Computed values

BaCaPb [Pnma, #62], at a pressure of 2 GPa; BLYP; calculated smallest direct gap 0.246 eV
Ag₂HgSiS₃Se [Cm, #8]; HSE06; calculated smallest direct gap 1.521 eV; hole mass (harmonic mean over directions) 0.923 m_e
Li₃BiO₄ [I4̄3m, #217]; HSE06; calculated smallest direct gap 2.974 eV; shear modulus (Hill average) 48.69 GPa; Young's modulus (Hill average) 124.0 GPa; elastic constant C11 127.4 GPa; elastic constant C12 72.74 GPa; elastic constant C44 71.62 GPa
Cu4CdHgSn2Se4Te4 [Amm2], on the lattice of Cu4ZnHgSn2Se4Te4; HSE06; calculated smallest direct gap 0.344 eV
Pb₂HgSTeSe [Cm, #8]; PBEsol; calculated smallest direct gap 0.585 eV
Pb₂HFBr₂ [P4̄m2, #115]; MVS; calculated smallest direct gap 3.157 eV
MnSe (manganese selenide) [P3̄m1, #164], -2% (0001) biaxial strain; mTASK; calculated smallest direct gap 3.057 eV; vs observed: MnSe (F-43m): band gap = 3.4 eV (film)
Na₂Al₂As₃ [P2₁/c, #14], +2.4% (010) biaxial strain; HISS; calculated smallest direct gap 2.172 eV